When CH₇N₇O₄ [#7] is calculated with rVV10, the theoretical band gap is 2.06 eV. When Ta₃SBr₇ [#8] (uniaxially strained by +3% along [010]) is calculated with rev-vdW-DF2, the theoretical smallest direct gap is 0.756 eV. When CuScSe₂ [#166] is calculated with r2SCAN, the hole mass (harmonic mean over directions) is 0.399 m_e, the elastic constant C11 is 72.38 GPa, the elastic constant C12 is 27.27 GPa, the elastic constant C13 is 45.71 GPa and the elastic constant C33 is 200.9 GPa. We ran LDA on RuMnCe₂Si₂ [#115] and found that its theoretical band gap is 0.00 eV. When CrRuIr2 [P4/mmm] is calculated with MACE-MPA-0 (machine-learned potential), the elastic constant C44 is 248.4 GPa, the Poisson's ratio (Hill average) is 0.221, the longitudinal speed of sound in a polycrystal is 6.159 km/s, the transverse speed of sound in a polycrystal is 3.687 km/s and the elastic Debye temperature is 505.3 K. We ran AM05 on Ti₂LaNaO₆ [#123] (+1.6% [110] uniaxial strain, lateral dimensions fixed) and found that its theoretical band gap is 1.84 eV. When CuIrBa₂O₆ [#87] ((100) biaxial strain, ε = +3%) is calculated with MACE-MPA-0 (machine-learned potential), the volume is 14.6 Å³/atom. We ran PBEsol on Sr2RhZn [P21/m] and found that its energy of formation is -0.27 eV/atom. When Zr₃Hf₂Se₄Te₆ [#8] (uniaxially strained by -3% along [100]) is calculated with r2SCAN+D3(BJ), the density of states within about 0.4 eV of the Fermi level is 0.207 states/eV per atom, the energy relative to the unstrained cell is 4.397 meV/atom and the uniaxial stress, positive in tension is -1.686 GPa. We ran r2SCAN on Y₂LaB₆ [#166] ((0001) biaxial strain, ε = +3%) and found that its lattice constant a is 5.967 Å, its lattice constant c is 11.73 Å, its density is 5.253 g/cm³, its mean distance to the nearest neighbour is 2.109 Å, its shortest distance from Y to its first shell of neighbours is 2.753 Å and its longest distance from Y to its first shell of neighbours is 2.773 Å. When MnScGe [#189] is calculated with HISS, the theoretical band gap is 0.00 eV. Experimentally, NbO2 (I41/a) has a volume of 11.72 Å³/atom (diffraction). We ran PET-OMat-S (machine-learned potential) on NbO2 [P21/c] and found that its volume is 12.3 Å³/atom.